According to r²SCAN, a two-dimensional (2D) nanosheet of W3Se5S (remark: doubtful) has an ionisation energy of 5.51 eV.
According to WC, N substituting for O in a sheet of MgTiO3 (1 in 18) (remark: doubtful) has an ionisation energy of 4.52 eV.
At the HSE06@PBE level, the (10-10) surface of wurtzite BP in P63mc (13.8 Å film) shows a calculated energy gap of 1.25 eV. In the lab, bulk BP (F-43m) shows a band gap of 2.0 eV (300 K).
According to PBEsol, a Ti_Ta center in ZrTa2C3 in P-3m1 (1/8 substitution) has an a of 3.183 Å, a lattice parameter c of 7.808 Å, a mean distance between the dopant and its 6 nearest neighbours of 2.215 Å and a change in cell volume per atom of -0.612 %.
According to PET-MAD-S 1.6 (machine-learned potential), Zn substituting for Tl in LiCa2Tl in Fm-3m (1 in 8) has a substitution energy E_sub of 0.99 eV.
According to r²SCAN, Zr3NbC4 (11-20) in R-3m (film thickness 6.6 Å) has a work function of 3.17 eV.
According to LDA (VWN), CoNiH2 in P4/mmm has a magnetic moment of 0.28 μB per atom.
According to PBE, a two-dimensional (2D) nanosheet of Pt3SSe5 in P31m (1L nanosheet) (remark: doubtful) has an E_vac − E_CBM of 4.40 eV.
At the PBE level, CoNiF4 in Cmmm shows a magnetic moment of 0.83 μB per atom.
At the r²SCAN level, roquesite (CuInS2) shows a calculated maximum gap around the Fermi energy of 0.385 eV and a calculated energy separation between the highest filled and lowest empty states of 0.385 eV. Measurements on it find a band gap of 1.5 eV (tetragonal, direct).
According to PBEsol, LaYSc2O6 (0 1 0) in Cm (film thickness 6.9 Å) has a surface formation energy of 1.20 J/m^2.
According to PBEsol, Ni2CuAl in Pmm2 has a volume of 11.3 Å^3/atom.
According to PBE+D3(BJ), ordered Na0.5Li0.5Cl (11-20) in R-3m (film thickness 9.4 Å) has an ionisation energy of 6.40 eV.
According to PBEsol, a two-dimensional (2D) nanosheet of TaSnSe4 (remark: doubtful) has a work function of 5.26 eV.
According to LDA, RuNiAl4 (11-20) in R-3m (film thickness 6.1 Å) (remark: doubtful: it includes the strain energy of another functional's geometry) has a surface formation energy of 1.65 J/m^2.
At the r²SCAN level, S substituting for Se in Ga4Te3Se in P3m1 (1 in 4) (remark: doubtful: it includes the strain energy of another functional's geometry) shows a substitution energy E_sub of 0.04 eV.
According to PBE, Al4AsPSb2 in Pm has an a of 5.899 Å, a lattice parameter b of 4.183 Å and a lattice parameter c of 8.394 Å.
At the GFN1-xTB (tight binding) level, a two-dimensional (2D) nanosheet of Nb3SnSe8 shows a calculated energy gap of 0.00 eV.
At the PBE level, W3GeSi5 (0 1 0) in Fmm2 (film thickness 20.7 Å) shows an electronic density of states near the Fermi level (within about 0.2 eV) of 0.387 states/eV per atom.
At the WC level, Zn substituting for Ga (site 2 of 3) in Ga5InN6 in R3 (20% Zn) (remark: doubtful) shows a net spin magnetic moment per cell of 0.000 μ_B and a largest local spin magnetic moment μ_spin of 0.000 μ_B.
At the r²SCAN level, the (100) surface of WIrO4 in Cmmm (13.1 Å film) shows a work function of 5.88 eV.
At the PBEsol+D3 level, a Ga_Si center (site 4 of 4) in SiO2 in P1 (1/8 substitution) (remark: doubtful) shows a net spin magnetic moment per cell of 0.049 μ_B and a largest local spin magnetic moment μ_spin of 0.135 μ_B.
At the LDA level, a neutral Mo vacancy (site 3 of 3) in WMo3S8 in Pmm2 (24-atom cell) (remark: doubtful: the moment doesn't fit the electron count, so bands are partly filled on this k-mesh) shows a calculated energy separation between the highest filled and lowest empty states of 0.000 eV.
According to PBEsol, In2BSbAs2 in Cm has an a of 7.190 Å, a lattice parameter b of 12.10 Å and a lattice parameter c of 4.051 Å.
According to PBEsol+D3, Bi substituting for S in S in P3121 (1 in 27) (remark: doubtful: it includes the strain energy of another functional's geometry) has a substitution energy E_sub of 0.71 eV.
At the PET-OMat-S (machine-learned potential) level, C14 Laves phase ZrRe2 shows a volume of 17.6 Å^3/atom.
At the PBE level, β-LiAg (1 1 0) in Pm-3m (film thickness 6.7 Å) shows a work function of 3.63 eV.
According to MACE-MPA-0 (machine-learned potential), YInSi2O7 in C2 has a polycrystalline shear modulus in the Voigt-Reuss-Hill approximation of 58.54 GPa, an E_VRH of 153.6 GPa, a highest Γ-point phonon frequency of the simulation cell of 1027 cm⁻¹, a mixing energy relative to In2Si2O7 and Y2Si2O7 in the C2/m structure of 8.688 meV atom⁻¹, a Poisson's ratio (Voigt–Reuss–Hill average) of 0.312 and a polycrystalline longitudinal sound velocity of 7.019 km/s.
According to PBE, PtAl (1 1 0) in P4/mmm (film thickness 13.7 Å) has an electronic density of states near the Fermi level (within about 0.2 eV) of 0.334 states/eV per atom.
According to PW91, a thin (11-20)-oriented layer of ordered In0.5Ga0.5N (about 8 Å thick, orientation given in the ordered crystal's axes, with bismuth in place of the outermost indium) has an E_vac − E_CBM of 3.18 eV.
At the HSE06 level, LaCuOS in P-6m2 shows a calculated energy gap of 1.31 eV. In experiments on LaCuOS (P4/nmm), the band gap is 3.1 eV.
According to SevenNet-l3i5 (machine-learned potential), YNbO4 in P2/c (remark: without LO-TO splitting) has a maximum zone-center phonon frequency (no LO-TO splitting) of 772 cm⁻¹. In experiments on YNbO4 (M fergusonite (monoclinic), C2/c), the highest zone-centre phonon is 832 cm⁻¹ (Raman-active modes only, Raman spectroscopy).